Simulation summary

| formula | symmetry | case | lab value | method | V/N [Å³/atom] |
|---|---|---|---|---|---|
| ScPtC<sub>2</sub> | No. 129 | - | - | OFR2 | 12.3 |
| BaSrFe<sub>2</sub>Rh<sub>2</sub>P<sub>4</sub> | No. 21 | - | - | DFT (r2SCAN) | 18.3 |
| ordered ZnSe<sub>0.625</sub>Te<sub>0.375</sub> | No. 156 | - | - | PET-OMAD-S (machine-learned potential) | 24.5 |
| inverse perovskite Ti<sub>3</sub>InN | - | (001)-plane biaxial strain: -1% | - | DFT (LDA) | 13.9 |
| SrCu<sub>2</sub>Ga | No. 12 | - | SrCu2Ga (R-3m): volume 20.96 Å³/atom (diffraction) | DFT (r2SCAN) | 20.7 |
| Ca<sub>2</sub>Au<sub>2</sub>PBi | No. 156 | pressure: 4 GPa | - | optB86b-vdW | 21.7 |
| BaPd<sub>2</sub>Sn<sub>2</sub> | No. 12 | - | - | DFT (r2SCAN) | 25.3 |
| In3AlSb3As | Cm | -1% uniaxial strain along [100] | - | DFT (LDA) | 30.5 |
| Ga7AlTe8 | P3m1 | - | - | r2SCAN+D3(BJ) | 30.5 |
| Rb2Mg2AsSb | P4mm | - | - | PBEsol+D3 | 29.9 |
| Cd4ZnSeTe4 | I-4m2 | -2.25% biaxial strain in the (001) plane | - | hybrid DFT (HSE06) | 32.1 |
| BaV<sub>2</sub>PdO<sub>8</sub> | No. 147 | (11-20)-plane biaxial strain: -1% | - | SevenNet-l3i5 (machine-learned potential) | 15.2 |
| Bi<sub>2</sub>WO<sub>6</sub> | No. 41 | pressure: 6 GPa | Bi2WO6 (Pca21) at ambient pressure: volume 13.53 Å³/atom (296 K, diffraction) | DFT (r2SCAN) | 13.0 |
| cubic ZrO<sub>2</sub> | - | - | volume 11.34 Å³/atom (diffraction) | mBEEF | 11.0 |
| RhSn<sub>2</sub> | No. 225 | (001)-plane biaxial strain: -1% | unstrained RhSn2 (I4/mcm): volume 19.37 Å³/atom (diffraction) | DFT (r2SCAN) | 21.1 |
| K<sub>2</sub>CaMgF<sub>6</sub> | No. 225 | - | - | DFT (LDA) | 14.1 |